Simulation summary

| crystal | space group | case | functional | remark | result | experimental value |
|---|---|---|---|---|---|---|
| NNb | I4_1md | - | PBEsol | - | C33 654.8 GPa; C44 227.8 GPa; Poisson's ratio from the Hill-averaged bulk and shear moduli 0.204; longitudinal sound velocity vl (polycrystalline) 8.983 km s⁻¹; polycrystalline transverse sound velocity 5.477 km s⁻¹; ΘD (elastic) 818.5 K | NNb (hexagonal epsilon-NNb, P63/mmc): Poisson's ratio = 0.272 (ceramic, 300 K, ultrasonic interferometry), longitudinal speed of sound = 8.77 km/s (ceramic, 300 K, ultrasonic interferometry), transverse speed of sound = 4.91 km/s (ceramic, 300 K, ultrasonic interferometry), Debye temperature = 738 K (ceramic, 300 K, from elastic constants, ultrasonic interferometry) |
| BiIn2SbTe6 | - | 2D sheet, +2% uniaxial strain along the shortest lattice vector, other dimensions fixed | HSEsol | doubtful: the step to a band edge, which was taken from another method's bands, may not hold here | electron affinity (EA) 5.28 eV | - |
| YAuTi2O6 | Pmn21 | - | r²SCAN | - | conduction-band effective mass 2.11 mₑ | - |
| LiO6Sr3V | R-3c | - | PBE+U | - | lattice constant a 9.671 angstrom; unit-cell parameter c 11.06 angstrom | - |